{"formula": "SrGe2", "sg": "P-3m1", "case": "(11-20) surface, 4.1 Å film", "xc": "HSE", "conduction band minimum below the vacuum level [eV]": 3.52}
{"formula": "AlBiO3(11-20) slab", "sg": "R-3, No. 148", "case": "5.0 Å film", "xc": "r²SCAN", "conduction band minimum below the vacuum level [eV]": 2.83}
{"formula": "Ge2SSe", "case": "atomically thin sheet", "xc": "LDA", "conduction band minimum below the vacuum level [eV]": 3.60}
{"formula": "SnSSe", "sg": "P63mc", "case": "sheet, 1 layer", "xc": "HSE06@PBE", "remark": "doubtful", "conduction band minimum below the vacuum level [eV]": 5.18}
{"formula": "ZnSe(1 1 0) slab", "case": "12.0 Å film", "measured": "electron affinity = 4.12 eV ((110) face, photoemission ionisation energy minus band gap)", "xc": "TPSS", "conduction band minimum below the vacuum level [eV]": 3.77}
{"formula": "lonsdaleite Si(10-10) slab", "case": "10.0 Å film, hydrogen-capped", "xc": "GGA-PBEsol", "conduction band minimum below the vacuum level [eV]": 3.82}
{"formula": "rhombohedral MoS2", "case": "atomically thin sheet, 1 layer", "measured": "MoS2 (P63/mmc): electron affinity = 4 eV", "xc": "r2SCAN+rVV10", "conduction band minimum below the vacuum level [eV]": 4.23}
{"formula": "CdI2-type NiO2", "case": "atomically thin sheet, 4 layers", "xc": "PBE+D3(BJ)", "conduction band minimum below the vacuum level [eV]": 7.09}
{"formula": "wurtzite HgTe(10-10) slab", "case": "16.0 Å film", "measured": "HgTe (F-43m): electron affinity = 5.5 eV", "xc": "HSE03", "conduction band minimum below the vacuum level [eV]": 4.50}
{"formula": "Ga5P4As(1 0 0) slab", "sg": "Imm2, No. 44", "case": "7.9 Å film", "xc": "GGA-PBE", "conduction band minimum below the vacuum level [eV]": 4.02}
{"formula": "2H-MoTe2", "sg": "P63/mmc, No. 194", "case": "atomically thin sheet, 1 layer", "measured": "MoTe2 (P63/mmc): electron affinity = 4.14 eV (film, 5.6 nm, UPS valence edge combined with the Tauc gap)", "xc": "rev-vdW-DF2", "conduction band minimum below the vacuum level [eV]": 3.97}
{"formula": "MnHgSeTe(11-20) slab", "sg": "P3m1, No. 156", "case": "8.8 Å film", "xc": "HSE", "remark": "not the ground state; doubtful: this k-mesh is coarse for a metal", "conduction band minimum below the vacuum level [eV]": 4.21}
{"formula": "HfSiO4(0 1 0) slab", "sg": "Cmmm, No. 65", "case": "9.8 Å film", "xc": "GGA-PBEsol", "conduction band minimum below the vacuum level [eV]": 5.82}
{"formula": "hawleyite (CdS)", "case": "(1 1 0) facet, 18.5 Å film", "measured": "CdS (P63mc): electron affinity = 4.5 eV", "xc": "HSE06@PBE", "conduction band minimum below the vacuum level [eV]": 4.36}
{"formula": "GeBiSbTe4", "case": "atomically thin sheet", "xc": "LDA", "remark": "doubtful", "conduction band minimum below the vacuum level [eV]": 4.99}
{"formula": "InGaTe2", "case": "atomically thin sheet", "xc": "LDA", "remark": "doubtful", "conduction band minimum below the vacuum level [eV]": 4.18}
{"formula": "1T-HfS2", "case": "atomically thin sheet, 1 layer", "xc": "r2SCAN+D3(BJ)", "conduction band minimum below the vacuum level [eV]": 5.04}
{"formula": "ReSSe", "sg": "P-1, No. 2", "case": "atomically thin sheet, 1 layer", "xc": "rev-vdW-DF2", "conduction band minimum below the vacuum level [eV]": 4.04}
{"formula": "cubic BaF2(1 1 1) slab", "case": "3.6 Å film", "xc": "GGA-PBE", "conduction band minimum below the vacuum level [eV]": 1.48}
{"formula": "AlNbO4(0 1 0) slab", "sg": "Pnc2, No. 30", "case": "11.5 Å film", "xc": "HSEsol", "conduction band minimum below the vacuum level [eV]": 3.94}
{"formula": "antifluorite Li2O(1 1 1) slab", "case": "10.5 Å film", "xc": "r²SCAN", "conduction band minimum below the vacuum level [eV]": 0.66}
{"formula": "α-AlH3(11-20) slab", "case": "6.7 Å film", "xc": "AM05", "conduction band minimum below the vacuum level [eV]": 4.23}
{"formula": "NaSnP", "sg": "P63mc", "case": "(11-20) surface, 5.9 Å film", "xc": "GGA-PBE", "conduction band minimum below the vacuum level [eV]": 3.21}
{"formula": "MnBi2Te4", "sg": "R-3m, No. 166", "case": "atomically thin sheet, 2 layers", "xc": "LDA", "conduction band minimum below the vacuum level [eV]": 4.41}